First-principles data

- Ca3BBiO3 [#194], at the lattice parameters of Ca3BSbO3: HSE06 calculated energy gap 2.69 eV
- Al6Zn3Zr2Hf [#12]: HSE03+SOC calculated energy gap 0.00 eV
- AlCu2BS4 [#82], under biaxial strain of +1.6% in the (001) plane, other dimensions fixed: HLE17 calculated energy gap 3.09 eV
- TiSeTe [#186]: optB88-vdW calculated energy gap 0.00 eV
- BeKP [#187]: PBEsol calculated energy gap 1.04 eV
- KRbTl2O2 [Cm]: PBEsol+D3 calculated energy gap 1.13 eV
- Ga3GdO6 [#146], uniaxially strained by +1.2% along [0001]: PBEsol calculated energy gap 2.63 eV
- AuNa2KO2 [#58]: HSE06 calculated energy gap 3.47 eV
- TiNbCuAl3 [R3m]: LDA calculated energy gap 0.00 eV
- SnAlPd [#216]: r²SCAN+D3(BJ)-ATM calculated energy gap 0.00 eV
- ZnHg2MgTe4 [#156]: HSE06 calculated energy gap 0.86 eV
- W2BaS6 [#12]: HSE06 calculated energy gap 1.26 eV
- SrB2HfO6 [#167]: DD-PBE0 calculated energy gap 8.55 eV
- Be2SSe [#115], +1.6% strain along the [110] axis, no transverse cell relaxation: r²SCAN0 calculated energy gap 4.42 eV
- Fe2MnGd2 [#71], external pressure of 7.5 GPa: LDA+U calculated energy gap 0.00 eV
- ZrScS [#129]: HSE06 calculated energy gap 0.00 eV
- LaK2RbBr6 [#146], under biaxial strain of +1% in the (0001) plane, other dimensions fixed: r2SCAN calculated energy gap 4.54 eV
- Al3PAs2 [#156], uniaxially strained by +2% along [1-100]: HSE06 calculated energy gap 1.99 eV
- AuTi3N [#221]: MS1 calculated energy gap 0.00 eV
- BaAuGaGe2 [I-4m2]: AM05 calculated energy gap 0.00 eV
- CoBaS2O8 [#12]: PBEsol+SOC (remark: doubtful: the run may have ended in a false, metastable or unconverged electronic or spin state) calculated energy gap 0.00 eV
- Sn3HfO8 [#6], at the lattice parameters of HfTi3O8: r²SCAN50 calculated energy gap 7.15 eV
- HgPb3S2Te2 [#156]: OFR2 (remark: doubtful: the gap is so narrow that the bands may be crossed or inverted) calculated energy gap 0.03 eV
- NbNO [I41md]: rev-vdW-DF2 calculated energy gap 0.97 eV; vs lab value: NbNO (P21/c): optical gap = 2.1 eV (at an unstated temperature, on a film)
- Hf2MoAu [P4/mmm]: mBEEF calculated energy gap 0.00 eV
- GaAl2N3 [Imm2]: DSH calculated energy gap 5.18 eV; vs lab value: GaAl2N3 (alloy, P63mc): band gap = 4.87 eV (film, optical transmittance and reflectance)
- CaCu2Sn2 [C2/m], -0.5% uniaxial strain along [001]: PBEsol calculated energy gap 0.00 eV
- orthorhombic beryllium silicon nitride, under biaxial strain of +1.6% in the (001) plane, other dimensions fixed: HSE06 calculated energy gap 6.55 eV
- In4AsBi3 [#215], at the lattice parameters of Ga4AsBi3: OFR2 calculated energy gap 0.00 eV
- MgCaSe2 [#160]: LDA calculated energy gap 1.99 eV
- Ba2CaCl6 [P-62m]: PBE0-1/3+SOC calculated energy gap 6.79 eV
- Ge3Si [#156]: BEEF-vdW calculated energy gap 0.00 eV